Task: estimate the GGA-PBEsol result for cubic PtAg3 [Pm-3m, cubic] (+0.75% biaxial strain parallel to (001)) (remark: without LO-TO splitting).
Answer: highest optical phonon frequency at Γ 188 1/cm

Q: What does MACE-MPA-0 (machine-learned potential) give for tetragonal K2HgSnCl6 [P4/mmm, tetragonal] (remark: without LO-TO splitting)?
A: The highest optical phonon frequency at Γ is 208 1/cm.

Task: estimate the PET-OMAD-S (machine-learned potential) result for an isolated sheet of MoS2 (uniaxial strain of -0.8% in the sheet plane, transverse to the shortest primitive vector) (remark: without LO-TO splitting).
Answer: highest optical phonon frequency at Γ 463 1/cm

Task: estimate the MACE-MPA-0 (machine-learned potential) result for tetragonal LaAl6 [P4/nbm, tetragonal] (remark: without LO-TO splitting).
Answer: highest optical phonon frequency at Γ 364 1/cm

Q: What does GGA-PBEsol give for tetragonal NiO [P42/mmc, tetragonal] (+2% axial strain along [100] at fixed cross-section) (remark: without LO-TO splitting)?
A: The highest optical phonon frequency at Γ is 660 1/cm.
In the lab, unstrained NiO (R-3m) shows a highest zone-centre phonon of 398.6 cm⁻¹ (295 K, infrared reflectivity).

Q: What does GGA-PBE give for monoclinic Sc4GaN5 [C2/m, monoclinic] (remark: without LO-TO splitting)?
A: The highest optical phonon frequency at Γ is 605 1/cm.

Task: estimate the SevenNet-l3i5 (machine-learned potential) result for orthorhombic Hf3ZrTiN5 [Imm2, orthorhombic] (remark: without LO-TO splitting).
Answer: highest optical phonon frequency at Γ 532 1/cm

Task: estimate the r2SCAN+rVV10 result for hexagonal SnMoS4 [P-6m2, hexagonal] (uniaxially strained by +4.5% along [0001]) (remark: without LO-TO splitting).
Answer: highest optical phonon frequency at Γ 432 1/cm

Q: What does r2SCAN+D3(BJ) give for tetragonal RbCuTe [P4/nmm, tetragonal] (+1% biaxial strain parallel to (001)) (remark: without LO-TO splitting)?
A: The highest optical phonon frequency at Γ is 122 1/cm.

Q: What does GGA-PBEsol give for BiCuSeO [P4/nmm] (-1% biaxial strain in the (110) plane) (remark: without LO-TO splitting)?
A: The highest optical phonon frequency at Γ is 431 1/cm.

Task: estimate the CHGNet 0.3.0 (machine-learned potential) result for rhombohedral GaBAs2 [R3m, rhombohedral] (under biaxial strain of +2% in the (10-10) plane, other dimensions fixed) (remark: without LO-TO splitting).
Answer: highest optical phonon frequency at Γ 462 1/cm

Q: What does EAM (force field) give for β-NiAl (-2.4% axial strain along [001] at fixed cross-section) (remark: without LO-TO splitting)?
A: The highest optical phonon frequency at Γ is 338 1/cm.